First-principles data

Within PBE+D3, the (11-20) surface of MgGeN2 (P3m1) (8.0 Å film) is found to have an ionization energy of 4.88 eV.

A 2D slab of α-germanium monosulfide (1L nanosheet) was studied in rev-vdW-DF2, where its ionization energy equals 5.14 eV. When GeS (orthorhombic (GeS-type, Pnma)) is measured, the ionisation energy is 5.7 eV (photoemission).

Within SCAN, the c-silicon (001) surface (6.8 Å film with H-terminated surfaces) is found to have an ionization energy of 5.54 eV.

the monoclinic KAgSb2S4 (100) surface (C2) (6.8 Å thick) was studied in DFT (r2SCAN), where its ionization energy equals 4.99 eV.

the defect stannite zinc thiogallate (101) surface (4.7 Å thick) was studied in DFT (PBEsol), where its ionization energy equals 6.32 eV.

the rhombohedral ordered In0.4Al0.6Sb (11-20) surface (R3m) (8.9 Å thick) was studied in DFT (PBEsol), where its ionization energy equals 4.79 eV.

Within WC, the orthorhombic PdSeS (100) surface (Pca21) (11.7 Å thick) is found to have an ionization energy of 5.04 eV.

the B3 zinc(II) oxide (110) surface (6.5 Å thick) was studied in HSE06@PBE, where its ionization energy equals 7.51 eV. When ZnO (P63mc) is measured, the ionisation energy is 7.4 eV.

the antifluorite dipotassium oxide (110) surface (6.7 Å thick) was studied in DFT (PBEsol), where its ionization energy equals 2.56 eV.

Within DFT (PBE), the trigonal CdHgSeTe (11-20) surface (P3m1) (11.4 Å thick) is found to have an ionization energy of 5.24 eV.

Within HSE06@PBE, the trigonal InGaAlP3 (11-20) surface (P3m1) (5.9 Å thick) is found to have an ionization energy of 5.89 eV.

Within DFT-LDA, a 2D slab of gamma-gallium(II) selenide (2-layer) is found to have an ionization energy of 5.67 eV. Experiment gives GaSe (P-6m2) an ionisation energy of 5.4 eV (ultraviolet photoemission in ultrahigh vacuum).